First-principles data

Task: estimate the r²SCAN result for B-type Sm2O3(20-1) (remark: 4f levels left out).
Answer: electron affinity at the semilocal level 1.95 eV and semilocal IP 6.23 eV

Q: What does r²SCAN give for ScNi2Ge (Fm-3m)?
A: The mean atomic volume is 13.3 A^3/atom.

Q: What does r²SCAN give for VFe14Al (Cmmm)?
A: The mean atomic volume is 11.9 A^3/atom.

Q: What does r²SCAN give for Y3Tl5 (Cmcm)?
A: The incompressibility is 61 GPa.

Task: estimate the r²SCAN+rVV10 result for Mg2IrAg (P4/mmm).
Answer: formation energy per atom -0.28 eV atom⁻¹

Task: estimate the HSE06+D3 result for wurtz-stannite Li2CdSnS4.
Answer: calculated VBM–CBM gap 3.20 eV
Measurements on it find a band gap of 3.26 eV (powder, diffuse reflectance).

Q: What does r²SCAN give for cubic GaAl26P27(331) (#216) (remark: may be polar)?
A: The surface energy γ is 1.32 J m-2.

Q: What does r²SCAN give for fcc Sc(111)?
A: The E_vac − EF is 3.69 eV.
As measured, Sc (P63/mmc) has a work function of 3.5 eV.

Q: What does RPBE give for the (121) surface plane of vysotskite (PdS)?
A: The E_ads(H) from RPBE is -0.34 eV, the RPBE Ead(OH) is 0.81 eV and the relative adsorption energy Ead(H) − Ead(OH) at the RPBE level is -1.15 eV.

Task: estimate the r²SCAN result for trigonal FeCo3Al2 (#164).
Answer: maximum on-site magnetic moment 2.90 μB, Js 0.88 T, absolute value of the spin polarization at EF 29 % and min(E_non-FM) − EFM 59 meV per magnetic atom

Task: estimate the r²SCAN result for Zn2V2O7 (P-1).
Answer: formation energy per atom -2.23 eV atom⁻¹

Task: estimate the r²SCAN result for rhombohedral CaLa2SnO6(01-12) (#148).
Answer: surface energy γ 1.23 J m-2